According to HSE06 hybrid DFT, Na6ZrO5 in I4mm has a calculated Eg of 4.08 eV. At the r2SCAN+rVV10 level, U3HfSb5 in P6_3/mcm shows a volume per atom of 25.9 A^3/atom. At the r2SCAN meta-GGA level, Li4Ni3H12 in Im-3m shows a volume per atom of 6.9 A^3/atom. According to DD-r2SCANH with spin-orbit coupling, Li2Sn3O7 in C2/m has a calculated Eg of 5.52 eV. At the r2SCAN meta-GGA level, Pt2Bi in Fd-3m shows a net spin moment of 0.00 μ_B/atom. At the DFT (PBE) level, ReO in Pm-3m shows a net spin moment of 0.00 μ_B/atom. At the r2SCAN meta-GGA level, RhSbAs in P2_1/c shows a net spin moment of 0.00 μ_B/atom. At the PBEsol+DMFT at 600 K, paramagnetic level, KCrO2 in P6_3/mmc shows a largest single-axis instantaneous local moment from dynamical mean-field theory of 3.08 Bohr magnetons, a maximum persistent local magnetic moment along one axis in the paramagnetic state (DMFT) of 2.9 Bohr magnetons and a calculated energy gap of the paramagnetic state from dynamical mean-field theory of 2.8 eV. At the r2SCAN meta-GGA level, Ra2FeMoO6 in I4/mmm shows a volume per atom of 13.8 A^3/atom. Experimentally, CoCl2 (R-3m) has a volume of 21.09 Å³/atom (diffraction). At the r2SCAN+U+rVV10 level, CdCl2-type CoCl2 shows a volume per atom of 20.9 A^3/atom. At the r2SCAN meta-GGA level, VMoCr2Ge in Amm2 shows a volume per atom of 13.5 A^3/atom. According to r2SCAN meta-GGA, Ca3Sn5 in P2_1/m has an enthalpy of formation of -0.53 eV/atom. At the r2SCAN+U level, ZnGaCrO4 in Imma shows a net spin moment of 0.00 μ_B/atom. According to r2SCAN meta-GGA, NiAs-type IrSn (no spin) has a crystallographic density Dx of 13.30 g/cc, a cohesive energy Ec of 5.45 eV/atom and a D(EF) of 0.368 per eV per atom. According to HSE06 hybrid DFT, Na2CuTe2 in I4/mmm has a calculated minimum vertical gap between the valence and conduction bands of 0.71 eV. According to r2SCAN meta-GGA, Th2Rh5B4 in Fmmm has a volume per atom of 14.1 A^3/atom. At the r2SCAN meta-GGA level, ScOs2O6 in P2_1/c shows a largest site-resolved magnetic moment of 0.46 Bohr magnetons, a saturation magnetisation μ_0M_s of 0.00 T, a modulus of the electron spin polarization P(EF) of 0.0 % and an energetic preference for ferromagnetism over the lowest-lying alternative ordering of -10.2 meV per magnetic atom. At the r2SCAN+U level, CaLaNiO4 in I4mm shows a volume per atom of 12.4 A^3/atom. At the r2SCAN+U level, Mg2Cr(PO4)2 in P2_1/c shows a net spin moment of 0.00 μ_B/atom. According to r2SCAN+rVV10, Cs2Hg3Te4 in P4_2/mcm (no spin) has a G of 9.3 GPa and a modulus of elasticity of 24.2 GPa. According to r2SCAN meta-GGA, NaZn2InTe4 in I-42m has a net spin moment of 0.00 μ_B/atom. At the r2SCAN meta-GGA level, PaCo3B2 in P6/mmm shows a largest site-resolved magnetic moment of 0.45 Bohr magnetons, a saturation magnetisation μ_0M_s of 0.13 T, a modulus of the electron spin polarization P(EF) of 29 % and an energetic preference for ferromagnetism over the lowest-lying alternative ordering of 11 meV per magnetic atom. At the a study of an altermagnet's splitting in HSE06 (with r2SCAN's k-mesh correction) level, FeO(OH) in Fdd2 shows a HSE06 mean altermagnetic band splitting of 0.096 eV. At the r2SCAN+U level, Fe2VO5 in C2/c shows a volume per atom of 12.3 A^3/atom. At the r2SCAN+U level, NaFeNbO4 in Cm shows a crystallographic density Dx of 4.05 g/cc and a decomposition energy ΔEd (compound minus competing phases) of 99 meV per atom. According to r2SCAN meta-GGA, LaTiOsO6 in P2/c has a largest site-resolved magnetic moment of 1.26 Bohr magnetons, a saturation magnetisation μ_0M_s of 0.00 T and an energetic preference for ferromagnetism over the lowest-lying alternative ordering of -390 meV per magnetic atom. At the HSE06 hybrid DFT level, RbZnIn2P3 in Ama2 shows a calculated Eg of 1.16 eV. According to r2SCAN meta-GGA, NaCrMo3N5 in R3m has a net spin moment of 0.00 μ_B/atom. According to r2SCAN meta-GGA, CuSi2N3 in Cmc21 has a bulk modulus B0 of 141 GPa. At the DFT (PBE) level, Sc2WB6 in R-3m shows a volume per atom of 9.3 A^3/atom. At the r2SCAN+rVV10 level, Si6C8N3F15 in P-3 shows a crystallographic density Dx of 2.51 g/cc, a decomposition energy ΔEd (compound minus competing phases) of 11 meV per atom, a cohesive energy Ec of 5.90 eV/atom and a D(EF) of 0.00 per eV per atom. At the r2SCAN meta-GGA level, LiYSn in Pnma shows a bulk modulus B0 of 56 GPa.